First-principles data

[rev-vdW-DF2] Pd2Se3S in #7: volume = 20.6 Å³/atom
[CHGNet 0.3.0 (machine-learned potential)] tantalum monoarsenide in #109: volume = 17.6 Å³/atom
[LDA] Mo6AlGa in #200: volume = 14.5 Å³/atom
[GFN1-xTB (tight binding)] GeSi3 in #160, pressure: 2 GPa: volume = 22.0 Å³/atom
[SevenNet-0 (machine-learned potential)] InAlS3 in R3c, +2% biaxial strain in the (0001) plane: volume = 20.3 Å³/atom
[GGA-PBEsol] TiNbN2 in #187, under uniaxial strain of +3% in the [0001] direction: volume = 10.1 Å³/atom
[MACE-MPA-0 (machine-learned potential)] LaMn2SbBi in #156: volume = 27.2 Å³/atom
[MACE-MPA-0 (machine-learned potential)] BaSrZr2O6 in #25, under uniaxial strain of +1.5% in the [001] direction: volume = 15.3 Å³/atom
[PET-OMat-S (machine-learned potential)] Al in Fm-3m: volume = 16.4 Å³/atom; vs experiment: volume = 16.41 Å³/atom (diffraction)
[BLYP] Cs5ClBr4 in I4/m: volume = 51.1 Å³/atom
[GGA-PBE] L12 PdCu3: volume = 12.9 Å³/atom; vs experiment: volume = 12.56 Å³/atom (diffraction)
[PET-OMAD-S (machine-learned potential)] Rb in Im-3m: volume = 84.5 Å³/atom; vs experiment: volume = 88.56 Å³/atom (90 K, diffraction)
[MACE-MPA-0 (machine-learned potential)] InB2PAs2 in #156: volume = 17.2 Å³/atom
[GGA-PBE] Sr3HfTi2O9 in #123: volume = 12.9 Å³/atom
[r²SCAN] In3Al2As5 in #8, -1.5% biaxial strain parallel to (001): volume = 25.6 Å³/atom
[GFN1-xTB (tight binding)] Ga3P2As in #156: volume = 23.0 Å³/atom
[GGA-PBEsol] CrMoN2 in #25: volume = 8.9 Å³/atom
[BKS (force field)] α-quartz SiO2 in P3221, at 1.5 GPa: volume = 12.3 Å³/atom; vs experiment: SiO2 (P3121) at ambient pressure: volume = 12.58 Å³/atom (diffraction)
[LAK] La2ScGaO6 in Fm-3m: volume = 12.8 Å³/atom
[GGA-PBE] GaAlO3 in #8, -2% biaxial strain parallel to (001): volume = 10.0 Å³/atom
[revPBE+D3(BJ)] Bi2Te3 in R-3m: volume = 32.7 Å³/atom; vs experiment: volume = 33.95 Å³/atom (diffraction)
[PET-OMat-S (machine-learned potential)] Li2MgMnPd4 in #166, -1.2% biaxial strain parallel to (0001): volume = 14.3 Å³/atom
[MACE-MPA-0 (machine-learned potential)] Y2AgO4 in I4/mmm: volume = 13.7 Å³/atom
[MACE-MPA-0 (machine-learned potential)] YScInN3 in I4mm: volume = 13.2 Å³/atom